First-principles data

HSE06 gives VAg3 (I4/mmm) (remark: not the ground state) a magnetic moment of 0.9 μB per atom.
HSE06 gives MnRhNiAl (Pmmm) a magnetic moment of 1.3 μB per atom.
HSE06 gives CoRh (Pnma) (with the lattice vectors of CoNi) (remark: doubtful: it relaxed to a cell whose proportions differ from the given one's by over 8%) a magnetic moment of 1.6 μB per atom.
vdW-DF-cx gives FeB (I4_1/amd) (P = 10 GPa) a magnetic moment of 0.6 μB per atom. In the lab, FeB (Pnma) at ambient pressure shows a saturation moment per atom of 0.549 μB (powder, magnetometry).
SCAN+rVV10 gives La2MnCo3P4 (P-4m2) (on the lattice of La2MnIr3P4) a magnetic moment of 0.5 μB per atom.
PBEsol gives inverse trirutile WV2O6 a magnetic moment of 0.4 μB per atom.
rVV10 predicts that FePt2Ni (Pmmm) has a magnetic moment of 1.1 μB per atom.
PBEsol gives LaMn2Sn2 (I4/mmm) (remark: not the ground state) a magnetic moment of 1.4 μB per atom.
PBEsol predicts that KTlRuF6 (F-43m) has a magnetic moment of 0.2 μB per atom.
PBEsol gives Ta3Mn8Hg (P3m1) a magnetic moment of 0.1 μB per atom.
LDA gives TiHf2VO8 (C222) (+2% (100) biaxial strain) a magnetic moment of 0.1 μB per atom.
LDA gives MnCr6Al6 (Immm) (with the lattice vectors of MnCr6Ga6) (remark: doubtful) a magnetic moment of 0.3 μB per atom.
PBEsol+SOC gives Y2TiIrSi2 (P-4m2) a magnetic moment of 0.2 μB per atom.
r2SCAN predicts that CsRb2Co3F9 (C2) has a magnetic moment of 0.6 μB per atom.
AM05 predicts that TaNbCo4 (P-3m1) has a magnetic moment of 0.1 μB per atom.
AM05 gives Sc5HfMn4 (P4/mmm) a magnetic moment of 1.2 μB per atom.